As measured, bulk MnP (Pnma) has a band gap of 0 eV (a metal, no gap). We ran GGA-PBEsol on B31 MnP (001) (t<sub>film</sub> = 5.9 Å) and found that its calculated energy gap is 0.00 eV.